tetragonal moly disilicide (r2SCAN-optimized structure) was studied in RPA, where its crystal cohesive energy equals 5.53 eV atom⁻¹. When SrIn2O4 (Pnma) is measured, the band gap is 3.67 eV (orthorhombic, powder, diffuse reflectance). strontium indium oxide (SrIn₂O₄) (Pnma, orthorhombic) (r2SCAN-optimized structure) was studied in DD-r2SCANH with spin-orbit coupling, where its calculated E_gap equals 4.5 eV. Na₃Li(SO₄)₂·6H₂O (R3c, rhombohedral) was studied in HSE06+D3, where its bulk elastic modulus equals 36 GPa. As measured, TaB2 (P6/mmm) has a bulk modulus of 336.3 GPa (AlB2-type hexagonal, powder, equation of state from high-pressure X-ray diffraction). Within vdW-DF-cx, AlB2-type TaB2 (P6/mmm) is found to have a bulk elastic modulus of 312 GPa. Measurements on NH6AsO4 (I-42d) find a volume of 9.53 Å³/atom (diffraction). Within revPBE+D3, ADA (NH₆AsO₄) (I4̄2d, tetragonal) is found to have an atomic volume of 9 A^3/atom. Experiment gives Co3Al2Si3O12 (Ia-3d) a = 11.46 Å (diffraction). Co₃Al₂Si₃O₁₂ (Ia3̄d, cubic) was studied in BEEF-vdW, where its a equals 11.594 Å. Cd₁₂Ge₁₇B₈O₅₈ (P4̄, tetragonal) was studied in AM05, where its calculated E_g (direct) equals 2.32 eV. Experimentally, SrTiO3 (Pm-3m) has a volume of 11.91 Å³/atom (diffraction). tausonite (strontium titanium oxide) was studied in HSEsol, where its atomic volume equals 12 A^3/atom. In the lab, CeB4 (P4/mbm) shows a volume of 10.64 Å³/atom (diffraction). CeB4 (P4/mbm) was studied in r2SCAN, where its atomic volume equals 10 A^3/atom. In experiments on CuCl (F-43m), the zone-centre LO phonon is 210 cm⁻¹ (from spacing of broad-band emission structure, low temperature, luminescence phonon structure). γ-cuprous chloride was studied in PBE0, where its highest phonon frequency as q → 0 including the nonanalytic term equals 197 cm^-1 and its zone-centre longitudinal optic mode frequency equals 197 cm^-1. Measurements on TlBr (Pm-3m) find an electronic permittivity of 5.34 (cubic). CsCl-type thallous bromide (Pm3̄m, cubic) was studied in PBE, where its optical dielectric constant equals 5.70. Within revPBE, Cu2SnS3 (Cc) (remark: without LO-TO splitting) is found to have a highest optical phonon frequency at Γ of 322 cm^-1. molybdenum boron carbide (Mo₂BC) (Cmcm, orthorhombic) was studied in BLYP, where its a equals 3.148 Å, its cell length b equals 17.771 Å and its lattice parameter c equals 3.096 Å. Experimentally, ZrO2 (monoclinic, P21/c) has a highest zone-centre phonon of 757 cm⁻¹ (highest Raman-active mode, Raman spectroscopy). fluorite zirconium oxide was studied in PBEsol (remark: without LO-TO splitting), where its highest optical phonon frequency at Γ equals 566 cm^-1. C15 LuIr₂ was studied in revPBE, where its heat of formation equals -0.8 eV atom⁻¹. Within PBE, strontium boride (SrB₆) (Pm3̄m, cubic) is found to have an atomic volume of 11 A^3/atom. Within rev-vdW-DF2, caesium thiocyanate (CsSCN) (Pnma, orthorhombic) is found to have an elastic modulus C33 of 30.6 GPa, an elastic modulus C44 of 2.7 GPa and an elastic modulus C66 of 3.7 GPa. Within HSE06+D3, Co₂Al₅ (P6₃/mmc, hexagonal) is found to have a magnetic moment of 0.0 Bohr magnetons per atom. Measurements on FeNi3 (Pm-3m) find a volume of 11.14 Å³/atom (diffraction). awaruite (FeNi₃) was studied in B3LYP, where its atomic volume equals 12 A^3/atom. Experimentally, ICl (P21/c) has a formation enthalpy of -8.44 kcal/mol, or -0.183 eV/atom (α, 298 K). Within PET-MAD (a learned potential that was trained on r2SCAN), at its own relaxed structure and not DFT's, iodine chloride (ICl) (P2₁/c, monoclinic) is found to have a heat of formation of -0.2 eV atom⁻¹. Experiment gives PbSe (Fm-3m) a C44 of 16.42 GPa (rock salt, 195.8 K). rock-salt lead(II) selenide (Fm3̄m, cubic) was studied in LDA, where its elastic modulus C33 equals 151 GPa, its elastic modulus C44 equals 16.2 GPa and its elastic modulus C66 equals 16.2 GPa. As measured, BaO (Fm-3m) has a highest zone-centre phonon of 146 cm⁻¹ (infrared TO mode). rock-salt BaO (Fm-3m) was studied in revPBE (remark: without LO-TO splitting), where its highest optical phonon frequency at Γ equals 55 cm^-1. vanadium trichloride (VCl₃) (R3̄, rhombohedral) was studied in optB88-vdW, where its spin magnetic moment of V equals 1.71 μ_B. In experiments on LaNi5 (P6/mmm), a = 5.016, c = 3.982 Å (powder, Debye-Scherrer X-ray diffraction). CaCu5-type LaNi5 (P6/mmm) was studied in r2SCANh, where its a equals 4.968 Å and its lattice parameter c equals 3.931 Å.